Compound & Space group & Case & Method & Remark & Result & measured \\
\hline
CrB-type VB & - & -2.25% uniaxial strain along [100] & LAK & - & density of states within about 0.2 eV of the Fermi level 0.282 states/eV per atom; mean Fermi velocity 4.318 10⁵ m/s & - \\
MnAg5 & Cmmm & - & DFT-HSE06 & doubtful: it includes the strain energy of another functional's geometry & formation energy 0.0 eV per atom & - \\
C14H14B2N2O12Pt & P-1 & at 4.5 GPa & r²SCAN+D3(BJ) & without LO-TO splitting & highest zone-center phonon frequency 3590 cm⁻¹ & - \\
SbO2IF8 & P21/c & at 4 GPa & r²SCAN+D3(BJ) & without LO-TO splitting & highest zone-center phonon frequency 861 cm⁻¹ & - \\
Ti3Nb3Pb2 & R32 & - & DFT-PBEsol & - & reflectance at 589 nm 56.32 %; extinction coefficient at 589 nm 3.417; refractive index at 193 nm 1.731; extinction coefficient at 193 nm 2.477 & - \\
In4SiS3 & P2/c & - & v2-sregTM & - & density of states within about 0.4 eV of the Fermi level 0.241 states/eV per atom & - \\
In2Sc3GaN6 & Pm & - & DFT-PBEsol & - & bulk modulus 193 GPa & - \\
Ni & Fm-3m & +0.75% uniaxial strain along [111] & PBEsol+DMFT & - & largest lasting moment of a d shell in the paramagnet 0.314 μB; largest instantaneous moment of a d shell 1.040 μB; mass enhancement of the quasiparticles 2.265 & - \\
AlTaSe4 & P2/m & - & r²SCAN+D3(BJ) & - & density of states within about 0.2 eV of the Fermi level 0.136 states/eV per atom & - \\
BaP2O6 & C2/c & - & DFT-PBEsol & - & volume 13 Å³ per atom & BaP2O6 (P212121): volume = 13.95 Å³/atom (293 K, diffraction) \\
CeAu2Si2 & I4/mmm & - & DFT-r2SCAN & - & density of states within about 0.2 eV of the Fermi level 0.994 states/eV per atom; spin polarisation near the Fermi level 72.68 %; largest spin moment on one atom 0.934 μB & ordered moment = 1.29 μB (for Ce, neutron diffraction) \\
Na2ScBiSe2S2 & P2/m & +1% biaxial strain in the (001) plane & v2-sregTM & - & onset of strong absorption (10 per μm) 2.472 eV; reflectance at 589 nm 30.18 %; refractive index at 589 nm 3.438; extinction coefficient at 589 nm 0.013; refractive index at 193 nm 1.053; extinction coefficient at 193 nm 1.412 & - \\
CaAl2S4 & I422 & +0.8% uniaxial strain along [100] & TASK & doubtful & hole mass (harmonic mean over directions) 1.149 m_e & - \\
CaPb2Hf3O9 & Cmmm & at 4.5 GPa & DFT-PBEsol & doubtful & hole mass (harmonic mean over directions) 1.625 m_e & - \\
CoPt7 & Fm-3m & +1% biaxial strain in the (001) plane & DFT-HSE06 & - & calculated band gap 0.0 eV & - \\
W4SiC & P4/mcc & - & PET-MAD-S 1.6 (machine-learned potential) & - & formation energy 0.1 eV per atom & - \\
alpha-KrF2 & I4/mmm & at 1 GPa & HSE06+D3 & - & lattice constant a 4.116 Å; lattice constant c 6.501 Å; density 3.672 g/cm³; mean distance to the nearest neighbour 1.876 Å; shortest distance from Kr to its first shell of neighbours 1.876 Å; longest distance from Kr to its first shell of neighbours 1.876 Å & KrF2 (I4/mmm) at ambient pressure: a = 4.179, c = 6.489 Å (single crystal, 148 K, single-crystal X-ray diffraction); KrF2 (solid) at ambient pressure: density = 3.3 g/cm³ \\
Te3MoO12 & Pmmm & on the lattice of W3MoO12 & rSCAN & - & density of states within about 0.4 eV of the Fermi level 0.272 states/eV per atom & - \\
Hf2NbVO8F2 & Cm & - & DFT-HSE06 & - & calculated smallest direct gap 4.769 eV & - \\
Pb2Zn3STe4 & R3m & - & DFT-PBEsol & doubtful: the gap is so narrow that the bands may be inverted & hole mass (harmonic mean over directions) 0.312 m_e & - \\
VSn4S6Se4 & P3m1 & - & BEEF-vdW & - & volume 26 Å³ per atom & - \\
Y2HfO5 & Cmcm & +2.4% biaxial strain in the (001) plane & PET-OMat-S (machine-learned potential) & - & energy relative to the unstrained cell 15.49 meV/atom; mean in-plane stress, positive in tension 6.365 GPa & - \\
LaYAl2O6 & Imm2 & - & MACE-MPA-0 (machine-learned potential) & - & formation energy -3.4 eV per atom & - \\
Nb6Cr5Ni & Immm & -1.2% uniaxial strain along [001] & DFT-PBEsol & - & calculated band gap 0.0 eV & - \\
Ni4CoSn & C2/m & - & DFT-r2SCAN & - & net magnetic moment 0.5 μB per atom & - \\
Ti2ZnN & R-3m & - & PET-MAD-S 1.6 (machine-learned potential) & - & lowest optical phonon at the zone centre (negative if imaginary) 122.8 cm⁻¹ & - \\
CaSb2O4 & I4/mmm & - & SevenNet-0 (machine-learned potential) & - & volume 15 Å³ per atom & - \\
Cu2HgSiS3Se & Cm & - & TM & - & formation energy -0.3 eV per atom & - \\
WReSeS3 & - & 2D sheet, -1% uniaxial strain along a shortest lattice vector & PET-OMAD-S (machine-learned potential) & - & energy relative to the unstrained cell 0.978 meV/atom; uniaxial stress, positive in tension -1.054 N/m & - \\
K4Na2AsBi & P-6m2 & - & DFT-PBEsol & - & lowest optical phonon at the zone centre (negative if imaginary) 41.77 cm⁻¹ & - \\
V5CuCo4 & P4/mmm & - & DFT-PBEsol & - & bulk modulus 230 GPa & - \\
L12 PtNi3 & Pm-3m & +3.6% shear strain between [110] and [001] & optB86b-vdW+SOC & - & density of states within about 0.2 eV of the Fermi level 1.718 states/eV per atom; largest spin moment on one atom 0.613 μB; largest orbital moment on one atom, in size 0.095 μB & - \\